{"compound": "MoSbBi", "space_group": "No. 139", "system": "+1.5% biaxial strain parallel to (001), zero out-of-plane strain", "method": "r2SCAN+D3(BJ)", "avg. NN distance r_NN [Å]": 2.878, "shortest center-to-vertex distance in the Mo coordination polyhedron [Å]": 2.667, "maximum distance from Mo to its first-shell neighbors [Å]": 3.279}
{"compound": "yttrium niobate (YNbO4)", "space_group": "No. 65", "method": "MVS", "hole effective mass m_h* harmonically averaged over directions [m_0]": 2.252}
{"compound": "CuSiPS", "space_group": "R3m", "method": "PET-OMAD-S (machine-learned potential)", "lowest optical phonon frequency at Γ (imaginary shown as negative) [cm^-1]": 85.17, "Tr(κ_L)/3 at 300 K [W/m-K]": 17.19, "in-plane (⊥ c) lattice thermal conductivity at 300 K [W/m-K]": 18.55, "lattice contribution to the c-axis thermal conductivity at 300 K [W/m-K]": 14.46, "average lattice thermal conductivity of the isotopically pure crystal at 300 K [W/m-K]": 17.39}
{"compound": "GaAlBaB2O7", "space_group": "No. 146", "system": "uniaxially strained by -1.2% along [11-20]", "method": "DFT-r2SCAN", "unit-cell edge length c [Å]": 25.10, "density ρ [g/cm3]": 3.363, "avg. NN distance r_NN [Å]": 1.562, "shortest center-to-vertex distance in the Ga coordination polyhedron [Å]": 1.746, "maximum distance from Ga to its first-shell neighbors [Å]": 1.865, "mean lateral strain ε_lat [%]": 0.235}
{"compound": "Zr2N", "space_group": "No. 166", "method": "TPSS", "formation enthalpy [eV/atom]": -1.26}
{"compound": "In3CuSb2Te2", "space_group": "No. 115", "method": "DFT-HSE06", "computed smallest valence-to-conduction band gap at the same k-point [eV]": 0.498}
{"compound": "Al3As2Sb", "space_group": "No. 44", "method": "DFT-r2SCAN", "electron effective mass m* [m_0]": 0.33}
{"compound": "MgRh2Ga", "space_group": "Fm-3m", "method": "DFT-r2SCAN", "elastic stiffness coefficient c44 [GPa]": 99.80, "Poisson's ratio (Voigt–Reuss–Hill average)": 0.274, "isotropic aggregate V_P [km s⁻¹]": 5.788, "polycrystalline shear wave velocity [km s⁻¹]": 3.228, "Debye temperature from elastic constants [K]": 445.3}
{"compound": "AlGaCaS4", "space_group": "No. 63", "method": "DFT (LDA)", "average volume per atom [Å^3/atom]": 21.8}
{"compound": "AlGa4Sb5", "space_group": "No. 44", "method": "DFT-HSE06", "formation enthalpy [eV/atom]": -0.26}
{"compound": "Cu2GeSTeSe", "space_group": "No. 4", "method": "DFT-PBEsol", "compression modulus [GPa]": 69}
{"compound": "Al2PSb", "space_group": "No. 8", "method": "SevenNet-l3i5 (machine-learned potential)", "formation enthalpy [eV/atom]": -0.35}
{"compound": "CuAu2PS4", "space_group": "No. 82", "method": "DFT-r2SCAN", "density ρ [g/cm3]": 6.543, "avg. NN distance r_NN [Å]": 2.218, "a [Å]": 5.538, "unit-cell edge length c [Å]": 10.21, "mean Au-site bond distance (CN = 4) [Å]": 2.513}
{"compound": "lanthanum fluorosulfide (LaSF)", "space_group": "No. 187", "method": "B1WC", "computed smallest valence-to-conduction band gap at the same k-point [eV]": 2.568, "measured": "LaSF (P4/nmm): optical gap 2.8 eV (at an unstated temperature)"}
{"compound": "rocksalt titanium nitride", "space_group": "No. 225", "system": "under biaxial strain of +1.2% in the (111) plane", "method": "DFT-PBEsol", "phonon resistivity ρ_ph perpendicular to c at T = 300 K [μΩ cm]": 15.64, "c-axis ρ_e-ph at 300 K [μΩ cm]": 14.87, "EPC constant λ": 0.701, "conduction-electron mean free path at 300 K [nm]": 4.041, "measured": "unstrained TiN (Fm-3m): resistivity 21.7 μΩ cm (bulk), resistivity 25 μΩ cm (bulk)"}
{"compound": "aluminum diboride (AlB2)", "space_group": "No. 191", "method": "SCAN", "mean density of states in a window of roughly ±0.2 eV centred on E_F [states/eV per atom]": 0.123}
{"compound": "GaCu2Rh", "space_group": "No. 123", "system": "+3% uniaxial deformation along [110], cell otherwise fixed", "method": "DFT-HSE06", "lowest optical phonon frequency at Γ (imaginary shown as negative) [cm^-1]": 136.0}
{"compound": "GaNi2Si", "space_group": "No. 194", "system": "with the lattice vectors of Ni2GaAl", "method": "DFT (LDA)", "mean density of states in a window of roughly ±0.2 eV centred on E_F [states/eV per atom]": 0.309}
{"compound": "BeSiP2", "space_group": "No. 122", "method": "HSE12", "average volume per atom [Å^3/atom]": 16.5}
{"compound": "Ti4CuAg", "space_group": "P4/mmm", "method": "DFT-PBEsol", "formation enthalpy [eV/atom]": -0.11}
{"compound": "ZrSi2C3", "space_group": "No. 44", "method": "SevenNet-0 (machine-learned potential)", "compression modulus [GPa]": 192}
{"compound": "Zr3TiPd2", "space_group": "Amm2", "method": "DFT (LDA)", "remark": "doubtful: it includes the strain energy of another functional's geometry", "excess enthalpy over a mechanical mixture of I4/mmm Zr2Pd and I4/mmm Ti2Pd [meV per atom]": 26.48}
{"compound": "NbNiB4", "space_group": "Cmmm", "method": "PET-OMat-S (machine-learned potential)", "formation enthalpy [eV/atom]": -0.30}
{"compound": "PtLa2CaSr", "space_group": "No. 123", "method": "r2SCAN+SOC", "computed band gap [eV]": 0.00}